Formula	Symmetry	System	Theory	Result	measured
Rb2SrSe2O8	R-3m	-	hybrid DFT (HSE06)	lattice constant a 5.816 Å; lattice constant c 22.11 Å; density 4.187 g/cm³; mean distance to the nearest neighbour 1.884 Å; mean distance from Rb to its 10 nearest neighbours 3.043 Å	-
CsCl-type ScRu	-	-	DFT (r2SCAN)	lattice constant a 3.199 Å; density 7.404 g/cm³; mean distance to the nearest neighbour 2.771 Å; mean distance from Sc to its 8 nearest neighbours 2.771 Å	a = 3.203 Å (experimental lattice constant quoted from earlier work), density = 7.4 g/cm³ (B2)
Sb3Se2	R-3m	-	DFT (PBEsol)	lattice constant a 4.059 Å; lattice constant c 28.30 Å; density 6.455 g/cm³; mean distance to the nearest neighbour 2.870 Å	-
BeZnSe2	P3m1	-3% axial strain in the [0001] direction	DFT (r2SCAN)	lattice constant a 3.846 Å; lattice constant c 6.134 Å; density 4.910 g/cm³; mean distance to the nearest neighbour 2.275 Å; shortest distance from Se to its first shell of neighbours 2.197 Å; longest distance from Se to its first shell of neighbours 2.400 Å	-
AgZn2GaSe4	I-42m	+1.2% uniaxial strain along [110]	hybrid DFT (HSE06)	lattice constant a 5.887 Å; lattice constant c 11.18 Å; density 5.353 g/cm³; mean distance to the nearest neighbour 2.464 Å; shortest distance from Zn to its first shell of neighbours 2.483 Å; longest distance from Zn to its first shell of neighbours 2.491 Å	unstrained AgZn2GaSe4 (I-42m): a = 5.724, c = 11.337 Å (polycrystal, powder X-ray diffraction)
Ag2CdSiTe4	I-42m	-	DFT (r2SCAN)	lattice constant a 6.307 Å; lattice constant c 12.70 Å; density 5.698 g/cm³; mean distance to the nearest neighbour 2.642 Å	-
LaPtAs	I41md	(110) in-plane biaxial strain of +3%	DFT (r2SCAN)	lattice constant a 4.247 Å; lattice constant c 15.61 Å; density 9.662 g/cm³; mean distance to the nearest neighbour 2.729 Å; shortest distance from La to its first shell of neighbours 3.169 Å; longest distance from La to its first shell of neighbours 3.401 Å	-
Cu3AsS4	P-43m	-	DFT (r2SCAN)	lattice constant a 5.259 Å; density 4.497 g/cm³; mean distance to the nearest neighbour 2.274 Å; shortest distance from S to its first shell of neighbours 2.270 Å; longest distance from S to its first shell of neighbours 2.298 Å	Cu3AsS4 (enargite, Pmn21): density = 4.4 g/cm³ (X-ray cell)